tetragonal GeSi$_5$(100) surface [I$\bar{4}$m2] (3.9 Å thick hydrogen-passivated film) was studied in DFT (LDA), where its ionization energy equals 5.13 eV.
Within DFT (LDA), a nanosheet of trigonal HfSSe [P3m1] (2-layer stack) (remark: doubtful) is found to have an ionization energy of 5.86 eV.
Within DFT (PBE), alpha-Ga$_2$O$_3$(0001) surface [R$\bar{3}$c] (9.0 Å thick) is found to have an ionization energy of 6.91 eV.
Within HSE06@PBE, rhombohedral HfSiC$_2$(11$\bar{2}$0) surface [R3m] (9.8 Å thick) is found to have an ionization energy of 4.14 eV.
The (010) surface of LiAsSe2 [Cc] (5.4 Å film) was studied in DFT (PBEsol), where its ionization energy equals 5.32 eV.
Within WC, the (10-10) surface of CdSn2Te3 [P-3m1] (11.6 Å film) is found to have an ionization energy of 4.64 eV.
beta-Sn$_3$N$_4$(0001) surface (8.6 Å thick) was studied in DFT (PBE), where its ionization energy equals 5.56 eV. As measured, Sn3N4 (Fd-3m) has an ionisation energy of 5.9 eV (film).
Within DFT (PBE), trigonal ordered CdSe$_{0.5}$Te$_{0.5}$(11$\bar{2}$0) surface [P3m1] (4.5 Å thick) is found to have an ionization energy of 5.71 eV.
Within HSE06@PBE, orthorhombic HfSnS$_3$(010) surface [Pnma] (3.7 Å thick) is found to have an ionization energy of 6.64 eV.
Within DFT (r2SCAN), rhombohedral ordered Ga$_{0.75}$Al$_{0.25}$P$_{0.5}$As$_{0.5}$(11$\bar{2}$0) surface [R3m] (9.8 Å thick) is found to have an ionization energy of 5.47 eV.
Within PBE+D3, a sheet of AlCl3 [C2/m] (2 layers) is found to have an ionization energy of 7.81 eV.
Within DFT (PBE), tetragonal Na$_4$OBr$_2$(001) surface [I4/mmm] (7.3 Å thick) is found to have an ionization energy of 4.08 eV.
Within DFT (PBE), a film, in (100) orientation, of TiO$_2$ (thickness ~12 Å, Se replacing the outermost O atoms) is found to have an ionization energy of 6.47 eV.
A nanosheet of 2H-SnS$_2$ (thickness 1 layer) was studied in DFT (LDA), where its ionization energy equals 6.92 eV. Experimentally, SnS2 (P-3m1) has an ionisation energy of 6.44 eV (single crystal, 300 K, slight surface contamination, possible band bending, XPS).
Within rev-vdW-DF2, a nanosheet of monoclinic ordered GeS$_{0.5}$Se$_{0.5}$ [P2$_1$/m] (2-layer stack) is found to have an ionization energy of 4.88 eV. When GeS0.5Se0.5 (alloy, Pnma) is measured, the ionisation energy is 5.6 eV (XPS).
Within DFT (PBE), trigonal Sn$_2$SiGe$_3$(11$\bar{2}$0) surface [P3m1] (8.5 Å thick hydrogen-passivated film) is found to have an ionization energy of 4.56 eV.